LiYCu₂As₂ (P3̄m1, No. 164) by r²SCAN → E_form -0.82 eV/atom
FeAl₂CrO₆ (R3, No. 146) by r²SCAN → E_form -2.65 eV/atom
TaN (I4/mcm) by r²SCAN → E_form -0.86 eV/atom; vs lab value: TaN (phase not stated): formation enthalpy = -250.8 kJ/mol (298.15 K)
LiSrTeF (P4/nmm, No. 129) by r²SCAN → E_form -2.56 eV/atom
Cs₂Hg₃I₈ (Cm, No. 8) by PBE → E_form -0.73 eV/atom
LiFe2O3 (P-1) by r²SCAN+U → E_form -1.74 eV/atom
Ti₂BBi₂ (P6₃/mmc, No. 194) by PBE → E_form -0.34 eV/atom
CaCo₄O₈ (C2/m, No. 12) by r²SCAN+U → E_form -1.45 eV/atom
LiMgBN₂ (I4̄m2, No. 119) by PBE → E_form -0.93 eV/atom
vanadium(III) oxyfluoride (P4₁2₁2, No. 92) by r²SCAN+U → E_form -2.84 eV/atom
Heusler Ni₂HfAl by r²SCAN → E_form -0.64 eV/atom; vs lab value: formation enthalpy = -0.6032 eV/atom (high-temperature direct synthesis calorimetry)
disilver carbonate (C2/m, No. 12) by optB86b-vdW → E_form -0.81 eV/atom; vs lab value: Ag2CO3 (P21/m): formation enthalpy = -505.8 kJ/mol (powder, 298 K, standard thermochemical value)